{"formula": "CeAl4", "sg": "I4/mmm", "xc": "r2SCAN+rVV10", "maximum local spin moment [μB]": 0.886}
{"formula": "TiHf2NbO8", "sg": "Cmmm, orthorhombic", "case": "(001) biaxial strain, ε = +2.4%", "xc": "DFT-PBEsol", "maximum local spin moment [μB]": 0.417, "strain energy per atom [meV atom⁻¹]": 14.36, "mean in-plane stress (negative in compression) [GPa]": 8.291}
{"formula": "CrAlF5", "sg": "Immm, orthorhombic", "case": "using the CrGaF5 cell parameters", "xc": "RPBE", "maximum local spin moment [μB]": 3.770}
{"formula": "CaFe4B4", "sg": "P42/n", "xc": "DFT-PBE", "maximum local spin moment [μB]": 0.610}
{"formula": "VS2", "case": "sheet, on the lattice of TaS2", "xc": "WC", "maximum local spin moment [μB]": 0.929}
{"formula": "CaCu3Ti4O12", "sg": "Im-3", "xc": "WC", "maximum local spin moment [μB]": 0.000, "experimental value": "ordered moment = 0.796 μB (for Cu, 2 K, four-circle neutron diffraction)"}
{"formula": "CuCrO2", "sg": "C2/m, monoclinic", "case": "(001) biaxial strain, ε = -0.5%", "xc": "DFT-HSE06", "maximum local spin moment [μB]": 2.867, "experimental value": "CuCrO2 (R-3m): ordered moment = 2.8 μB (for Cr, give or take 0.2, the largest moment of an elliptical helix, at 5 K, by neutron diffraction, on a single crystal)"}
{"formula": "Na6Co2O5", "sg": "P42/mnm", "xc": "DFT-r2SCAN", "maximum local spin moment [μB]": 2.430}